Computed values

crystal; symmetry; system; observed; method; result
ordered Mg0.5Cd0.25Zn0.25S; Cm; -; -; PBE; "density 3.193 g/cm³; mean distance to the nearest neighbour 2.423 Å; lattice constant a 14.83 Å; lattice constant b 4.030 Å; lattice constant c 6.975 Å; β of the conventional cell 117.7 °"
Ni2InSb; P4/mmm; -; -; PBEsol; "density 9.413 g/cm³; mean distance to the nearest neighbour 2.728 Å; lattice constant a 4.380 Å; lattice constant c 3.255 Å; mean distance from the Ni site to its 12 nearest neighbours 2.851 Å"
GaBNP; R3m; -; -; PBE+D3(BJ); "density 4.435 g/cm³; mean distance to the nearest neighbour 1.769 Å; lattice constant a 3.196 Å; lattice constant c 15.93 Å; mean distance from the Ga site to its 3 nearest neighbours 1.973 Å"
zincblende CdTe; F-43m; -; density = 5.87 g/cm³ (zincblende), a = 6.482 Å (zincblende, 298 K); LDA; "density 6.057 g/cm³; mean distance to the nearest neighbour 2.775 Å; lattice constant a 6.409 Å; mean distance from the Cd site to its 4 nearest neighbours 2.775 Å"
WSi3C4; P3m1; -; -; PBE; "density 5.879 g/cm³; mean distance to the nearest neighbour 1.915 Å; lattice constant a 3.107 Å; lattice constant c 10.68 Å; mean distance from the W site to its 4 nearest neighbours 2.054 Å"
Cs2SiF6; Fm-3m; -; a = 8.89 Å (K2PtCl6 type (J1_1)); r2SCAN; "density 3.863 g/cm³; mean distance to the nearest neighbour 2.030 Å; lattice constant a 8.885 Å; mean distance from the Cs site to its 12 nearest neighbours 3.184 Å"
MnFe2Pt2Co7; Pmm2; -; -; PBE; "density 11.04 g/cm³; mean distance to the nearest neighbour 2.513 Å; lattice constant a 3.673 Å; lattice constant b 3.696 Å; lattice constant c 10.75 Å; mean distance from the Co site to its 12 nearest neighbours 2.561 Å"
YNaOS; P3m1; -; -; PBEsol; "density 2.666 g/cm³; mean distance to the nearest neighbour 2.265 Å; lattice constant a 4.247 Å; lattice constant c 6.379 Å; mean distance from the Na site to its 2 nearest neighbours 2.540 Å"
SiSn; P-3m1; -; -; PBEsol; "density 4.605 g/cm³; mean distance to the nearest neighbour 2.533 Å; lattice constant a 4.149 Å; lattice constant c 7.100 Å; mean distance from the Sn site to its 4 nearest neighbours 2.691 Å"
orthorhombic CaGeO3 perovskite; -; -; density = 5.17 g/cm³ (perovskite), a = 5.27 Å (single crystal, 295 K, single-crystal XRD, on the paper's own axes); LDA; "density 5.274 g/cm³; mean distance to the nearest neighbour 1.970 Å; lattice constant a 5.257 Å; lattice constant b 7.387 Å; lattice constant c 5.213 Å; mean distance from the Ge site to its 6 nearest neighbours 1.892 Å"
3C-SiC; F-43m; +0.5% biaxial strain in the (001) plane; unstrained SiC (F-43m): density = 3.18 g/cm³ (whiskers, mostly beta); PBE; "density 3.150 g/cm³; mean distance to the nearest neighbour 1.901 Å; shortest distance from C to its first shell of neighbours 1.901 Å; longest distance from C to its first shell of neighbours 1.901 Å; strain normal to the (001) plane -0.333 %"
CoPd3Si4; Pm; -; -; PBE; "density 7.183 g/cm³; mean distance to the nearest neighbour 2.376 Å; lattice constant a 5.538 Å; lattice constant b 3.359 Å; lattice constant c 6.096 Å; β of the conventional cell 90.34 °"